rhombohedral BAl$_4$PSb$_4$ (R3m) by HSE06 -> heat of formation -0.11 eV per atom
MoPt2-type VPt$_2$, -1% biaxial strain in the (001) plane by HSE06 (remark: without LO-TO splitting) -> ω$_{max}$(Γ) 250 cm-1
tetragonal Ni$_8$B$_3$C (P422) by r²SCAN (remark: without LO-TO splitting) -> ω$_{max}$(Γ) 561 cm-1
Hf3ZrTi2Au3Cu3 (Cmm2), +2.4% uniaxial strain along [001] by rev-vdW-DF2 -> density of states within about 0.4 eV of the Fermi energy 0.556 states/eV per atom
trigonal InSnGaF$_6$ (P3) by rVV10 -> m$_h$* (harmonic average over directions) 2.046 mₑ, G$_H$ 10.92 GPa, VRH Young's modulus 28.05 GPa, C11 53.79 GPa, C12 34.70 GPa
tetragonal Sc$_5$Co$_4$Ni (P4/mmm), +0.8% uniaxial strain along [100] by HISS -> mean atomic volume 16.9 A^3/atom
ScPt2Cu (I4/mmm) by r²SCAN -> heat of formation -0.93 eV per atom
MoIr3 (P63/mmc) by r²SCAN+rVV10 -> density of states within about 0.2 eV of the Fermi energy 0.562 states/eV per atom
tetragonal CoNiAg (I4mm) by PBEsol -> bulk elastic modulus 173 GPa
Ga2Te5 (Cmc21) by PET-OMat-S+D3(BJ) (machine-learned potential) -> G$_H$ 13.61 GPa, VRH Young's modulus 33.82 GPa, Poisson's ratio (Hill) 0.242
trigonal ScAlWO$_6$ (P312) by r²SCAN -> lowest zone-center optical phonon frequency (negative if imaginary) 106.3 cm-1, phonon thermal conductivity along the c-axis at 300 K 6.833 W/m-K
rhombohedral KTlI$_2$ (R3m), +1.5% uniaxial strain along [11-20] by HSE06 (remark: without LO-TO splitting) -> ω$_{max}$(Γ) 102 cm-1
monoclinic strontium metatantalate (C2/m), +3.6% shear strain between [100] and [010] by PBEsol (remark: without LO-TO splitting) -> ω$_{max}$(Γ) 843 cm-1
rhombohedral Al$_4$Ga$_2$SbAs$_5$ (R3) by MACE-MPA-0 (machine-learned potential) -> mean atomic volume 24.5 A^3/atom
TiAs (P-6m2), -1% biaxial strain in the (0001) plane by PBEsol -> lowest zone-center optical phonon frequency (negative if imaginary) 261.3 cm-1
orthorhombic Zr$_3$Sn (Pmmn) by r²SCAN -> mean atomic volume 22.4 A^3/atom; vs experimental value: Zr3Sn (Pm-3n): volume 22.31 Å³/atom (diffraction)